First-principles data

Within DFT (PBEsol), zirconium hafnium titanium nitride (ZrHfTi<sub>2</sub>N<sub>4</sub>) in C2/m is found to have an average volume per atom of 10 Å^3/atom.
Ti<sub>4</sub>RbCsC<sub>2</sub>P<sub>2</sub> in I4mm was studied in PET-OMat-S (machine-learned potential), where its average volume per atom equals 24 Å^3/atom.
NiB in Cmcm was studied in DFT (PBEsol), where its average volume per atom equals 8 Å^3/atom. Experimentally, NiB (Cmcm) has a volume of 8.02 Å³/atom (diffraction).
Within DFT (PBEsol), GeO<sub>2</sub> in I4<sub>1</sub>/amd is found to have an average volume per atom of 11 Å^3/atom. In experiments on GeO2 (P42/mnm), the volume is 9.26 Å³/atom (diffraction).
alpha-TiCl3 in R-3 was studied in DFT-LDA, where its average volume per atom equals 20 Å^3/atom. Measurements on it find a volume of 24.04 Å³/atom (diffraction).
Within DFT (PBEsol), ZrHfPbSrO<sub>6</sub> in R3m is found to have an average volume per atom of 14 Å^3/atom.
Within DFT (PBEsol), alpha-NaN<sub>3</sub> is found to have an average volume per atom of 14 Å^3/atom.
Within PBE+D3(BJ), HfNCl in Pmmn is found to have an average volume per atom of 19 Å^3/atom.
trigonal Te in P3121 was studied in revPBE+D3(BJ), where its average volume per atom equals 32 Å^3/atom. In experiments on it, the volume is 33.99 Å³/atom (diffraction).
Within PET-OMAD-S (machine-learned potential), titanium molybdenum nitride (Ti<sub>3</sub>MoN<sub>2</sub>) in C2 is found to have an average volume per atom of 12 Å^3/atom.
GeSiC<sub>2</sub> in P-6m2 was studied in GFN1-xTB (tight binding) (remark: doubtful: it relaxed to a cell whose proportions differ from the given one's by over 8%), where its average volume per atom equals 18 Å^3/atom.
Within PET-OMat-S+D3(BJ) (machine-learned potential), ruthenium nickel silicide (RuNiSi<sub>2</sub>) in P2<sub>1</sub> is found to have an average volume per atom of 12 Å^3/atom.
Within MACE-MPA-0 (machine-learned potential), alpha-quartz SiO2 in P3221 is found to have an average volume per atom of 13 Å^3/atom. Experimentally, SiO2 (P3221) has a volume of 12.58 Å³/atom (298 K, diffraction).
Within DFT (PBE), Se in Cmmm is found to have an average volume per atom of 23 Å^3/atom. In the lab, Se (P21/c) shows a volume of 28.47 Å³/atom (173 K, diffraction).
Within PET-OMat-S (machine-learned potential), magnesium cadmium oxide (Mg<sub>4</sub>CdO<sub>5</sub>) in Immm is found to have an average volume per atom of 11 Å^3/atom.
Sn<sub>2</sub>SSe in R-3m was studied in DFT (PBEsol), where its average volume per atom equals 25 Å^3/atom.
hafnium tin carbide (HfSn<sub>5</sub>C<sub>6</sub>) in P31m was studied in DFT (PBEsol), where its average volume per atom equals 17 Å^3/atom.
CaSn intermetallic in Cmcm was studied in PET-OMat-S (machine-learned potential), where its average volume per atom equals 31 Å^3/atom.
Within DFT (PBE), TiSc<sub>2</sub>SiO<sub>7</sub> in Cm is found to have an average volume per atom of 13 Å^3/atom.
delafossite CuEuO<sub>2</sub> was studied in PET-OMat-S (machine-learned potential), where its average volume per atom equals 17 Å^3/atom. As measured, it has a volume of 16.23 Å³/atom (diffraction).
Within PBEsol+D3, CsCl-type CsI is found to have an average volume per atom of 45 Å^3/atom. Experiment gives it a volume of 47.62 Å³/atom (diffraction).
Within PET-OMat-S (machine-learned potential), Ge<sub>2</sub>BiSbS<sub>5</sub> in Cm is found to have an average volume per atom of 25 Å^3/atom.
Within DFT (PBEsol), LaAg<sub>2</sub> intermetallic in Fd-3m is found to have an average volume per atom of 22 Å^3/atom.
Within DFT (PBEsol), CoCuAl2 in Pmn21 is found to have an average volume per atom of 12 Å^3/atom.
Within PET-OMat-S (machine-learned potential), Ti2TaNbSi2Ge2 in Pmm2 is found to have an average volume per atom of 16 Å^3/atom.
In2Ga2PSb3 in Cm was studied in PET-MAD-S 1.6+D3(BJ) (machine-learned potential), where its average volume per atom equals 29 Å^3/atom.
Within DFT-LDA, Nb<sub>6</sub>AlGa intermetallic in Pm-3 is found to have an average volume per atom of 17 Å^3/atom.
cubic LaAlO3 in Pm-3m was studied in DFT (PBE), where its average volume per atom equals 11 Å^3/atom. In experiments on LaAlO3 (Pm-3m), the volume is 11.11 Å³/atom (diffraction).
PdNiGe in P4/nmm was studied in DFT (PBE), where its average volume per atom equals 14 Å^3/atom.
lanthanum tin sulfide (La<sub>2</sub>SnS<sub>5</sub>) in Pbam was studied in DFT (PBE), where its average volume per atom equals 23 Å^3/atom.
Within PBE+D3(BJ), Te<sub>5</sub>Se in C2 is found to have an average volume per atom of 31 Å^3/atom.
Within PET-MAD-S 1.6 (machine-learned potential), hcp Ru in P63/mmc is found to have an average volume per atom of 14 Å^3/atom. In the lab, it shows a volume of 13.57 Å³/atom (diffraction).